First-principles data

When In5BN6 in #25 is calculated with GFN1-xTB (tight binding), the volume is 15.2 Å³ per atom.

We ran SevenNet-0 (machine-learned potential) on HfSiO4 in F-43m and found that its volume is 23.3 Å³ per atom. Experiment gives HfSiO4 (I41/amd) a volume of 10.73 Å³/atom (diffraction).

When PbTi2SnO6 (lead titanium tin oxide) in #225 is calculated with MACE-MPA-0 (machine-learned potential), the volume is 12.4 Å³ per atom.

When AlB2-type niobium diboride in #191 (+2.4% biaxial strain in the (0001) plane) is calculated with PET-OMAD-S (machine-learned potential), the volume is 9.4 Å³ per atom.

When WMoAl10 in P312 is calculated with DFT-PBEsol, the volume is 15.2 Å³ per atom.

We ran DFT-PBE on SiGe in R3m and found that its volume is 22.1 Å³ per atom.

When LaYAl2O6 in I-42m (-0.8% biaxial strain in the (001) plane) is calculated with DFT-PBEsol, the volume is 10.3 Å³ per atom.

When Ta2Nb3N5 in C2/m (at 4 GPa) is calculated with DFT-r2SCAN, the volume is 10.6 Å³ per atom.

We ran DFT-PBEsol on LiTaNCl in #187 and found that its volume is 13.2 Å³ per atom.

We ran bond-order (force field) on wurtzite ZnTe in P63mc (+3% biaxial strain in the (0001) plane) and found that its volume is 28.4 Å³ per atom. In the lab, unstrained ZnTe (P63mc) shows a volume of 27.59 Å³/atom (diffraction).

We ran DFT-PBEsol on the Li-Cu compound Li3Cu5 in #156 and found that its volume is 12.2 Å³ per atom.

We ran PET-OMAD-S+D3(BJ) (machine-learned potential) on YSc5GaN7 (yttrium scandium gallium nitride) in #8 (+0.8% biaxial strain in the (001) plane) and found that its volume is 11.2 Å³ per atom.

When GaAl5As6 in Pm is calculated with DFT-PBEsol, the volume is 22.9 Å³ per atom.

We ran DFT-PBE on Mg3Zn2O5 in Immm and found that its volume is 9.8 Å³ per atom.

When ordered InP0.5As0.5 in #115 (+2.25% uniaxial strain along [001]) is calculated with PET-OMat-S (machine-learned potential), the volume is 28.2 Å³ per atom.

When CdZn5O6 (cadmium zinc oxide) in #156 (at 16 GPa) is calculated with WC, the volume is 11.4 Å³ per atom.